{"compound": "zinc silicon nitride", "space_group": "No. 160", "method": "GGA-PBEsol", "remark": "doubtful", "εs": 11}
{"compound": "NbRh3Ga2", "space_group": "No. 123", "method": "HSE", "electronic DOS in a window of about ±0.2 eV centered on the Fermi energy [states/eV per atom]": 0.269, "VRH shear modulus G [GPa]": 101.8, "Hill-averaged Young's modulus [GPa]": 266.3, "single-crystal elastic constant C11 [GPa]": 360.2, "single-crystal elastic constant C12 [GPa]": 161.1, "single-crystal elastic constant C13 [GPa]": 169.1}
{"compound": "Ta2WCO2", "space_group": "No. 38", "method": "SCAN", "electronic DOS in a window of about ±0.2 eV centered on the Fermi energy [states/eV per atom]": 0.494}
{"compound": "Ir5Ni", "space_group": "No. 123", "method": "SevenNet-0 (machine-learned potential)", "cell volume per atom [Å3/atom]": 14}
{"compound": "PtSnSe", "space_group": "No. 29", "method": "mBJ", "mh* (harmonic average over directions) [m_e]": 0.341}
{"compound": "argutite (germania)", "system": "+1% isotropic strain within the (110) plane", "method": "PBEsol on HSE06 bands + SOC", "directionally averaged electron mobility at room temperature [cm²/Vs]": 450.1, "mean electron mobility in the plane of strain at room temperature [cm²/Vs]": 475.8, "electron mobility μ⊥ (perpendicular to the strained plane, T = 300 K) [cm²/Vs]": 398.7}
{"compound": "MgNbPt2", "space_group": "P4/mmm", "method": "DFT-LDA", "bulk modulus [GPa]": 199}
{"compound": "Ti3Pd2Zn", "space_group": "P4mm", "method": "HSE", "electronic DOS in a window of about ±0.2 eV centered on the Fermi energy [states/eV per atom]": 0.480, "spin polarization around the Fermi energy [%]": 2.35, "largest atomic spin magnetic moment [Bohr magnetons]": 1.019}
{"compound": "W2P3", "space_group": "No. 194", "method": "r2SCAN+D3(BJ)", "cell volume per atom [Å3/atom]": 16}
{"compound": "CaSn4Se3S2", "space_group": "No. 8", "method": "PET-OMat-S (machine-learned potential)", "remark": "without LO-TO splitting", "highest optical phonon frequency at Γ [cm-1]": 195}
{"compound": "SrCu3O4", "space_group": "No. 65", "system": "-1.5% strain applied along the [010] axis", "method": "PBEsol+DMFT", "highest long-lived on-site d-electron moment in the paramagnetic (PM) phase [Bohr magnetons]": 0.464, "largest instantaneous d-electron local moment [Bohr magnetons]": 0.909, "quasiparticle mass enhancement 1/Z": 3.426}
{"compound": "NaLiRaSnSe4", "space_group": "No. 82", "method": "GGA-PBEsol", "computed band gap Eg [eV]": 1.9}
{"compound": "CdPbPAs", "space_group": "No. 24", "method": "r²SCAN", "E_form [eV atom⁻¹]": 0.0}
{"compound": "NiPt3Si8", "space_group": "Pm-3m", "method": "DFT-LDA", "cell volume per atom [Å3/atom]": 15}
{"compound": "YAu4CuGa2", "space_group": "No. 123", "method": "GGA-PBEsol", "electronic DOS in a window of about ±0.2 eV centered on the Fermi energy [states/eV per atom]": 0.378}
{"compound": "BeCN2", "space_group": "No. 119", "method": "GGA-PBEsol", "bulk modulus [GPa]": 123}
{"compound": "Sc4AsSbPBi", "space_group": "No. 10", "method": "SCAN+rVV10", "cell volume per atom [Å3/atom]": 23}
{"compound": "LiZrIn6", "space_group": "No. 123", "method": "r²SCAN", "electrical resistivity at 300 K [μΩ cm]": 27}
{"compound": "WPd2", "space_group": "No. 71", "system": "+2% isotropic strain within the (001) plane", "method": "r²SCAN", "lowest optical phonon frequency at Γ (imaginary shown as negative) [cm-1]": 103.3}
{"compound": "RuB2-type osmium diboride", "method": "PET-OMat-S (machine-learned potential)", "cell volume per atom [Å3/atom]": 9, "observed": "volume 9.18 Å³/atom (diffraction)"}
{"compound": "YPd2Al", "space_group": "No. 194", "system": "at p = 12 GPa", "method": "optB86b-vdW", "cell volume per atom [Å3/atom]": 17}
{"compound": "AgMn2GaTe4", "space_group": "I-42m", "method": "optB88-vdW", "remark": "not the ground state; doubtful: it includes the strain energy of another functional's geometry", "E_form [eV atom⁻¹]": -0.1}
{"compound": "CaInO2Br", "space_group": "No. 12", "method": "r²SCAN", "mh* (harmonic average over directions) [m_e]": 2.482}
{"compound": "Hg2Zn4TeSSe4", "space_group": "No. 5", "system": "+2.4% shear, axes [100] and [010]", "method": "Stillinger-Weber (force field)", "remark": "without LO-TO splitting", "highest optical phonon frequency at Γ [cm-1]": 410}
{"compound": "Ca2Si", "space_group": "Fm-3m", "method": "vdW-DF3-opt1", "computed smallest direct gap [eV]": 0.474, "observed": "Ca2Si (Pnma): band gap 0.9 eV (298 K, from conductivity slope or optical absorption edge, not stated which)"}
{"compound": "SrAg2GaS4", "space_group": "No. 121", "method": "r²SCAN", "a-axis length [Å]": 6.811, "length of lattice vector c [Å]": 7.503, "theoretical density [g/cc]": 4.783, "average nearest-neighbor distance [Å]": 2.447}
{"compound": "Na2YSbTe4", "space_group": "No. 10", "method": "DD-r2SCANH", "computed band gap Eg [eV]": 1.6}
{"compound": "SiTeH2", "space_group": "No. 8", "method": "HSE", "computed band gap Eg [eV]": 2.1}
{"compound": "RbSnTe2F", "space_group": "P21/m", "method": "GGA-PBEsol", "cell volume per atom [Å3/atom]": 30}
{"compound": "lanthanum copper oxysulfide", "space_group": "No. 67", "method": "GGA-PBEsol", "remark": "without LO-TO splitting", "highest optical phonon frequency at Γ [cm-1]": 468}
{"compound": "CaMgSe2", "space_group": "No. 166", "method": "GGA-PBEsol", "orientationally averaged refractive index in the long-wavelength limit": 2.498, "Δn (ne − no)": 0.011}
{"compound": "BaMgZrSe4", "space_group": "No. 125", "system": "+0.8% isotropic strain within the (001) plane", "method": "HSE", "lowest optical phonon frequency at Γ (imaginary shown as negative) [cm-1]": 36.24}